Benchmark for AgMn(IO3)4 (P-1)

### Volume
| source | value | notes |
|---|---|---|
| measured | 14.87 Å³/atom | 293 K, diffraction |
| r2SCAN+rVV10 | 14.35 Å³/atom | calculated |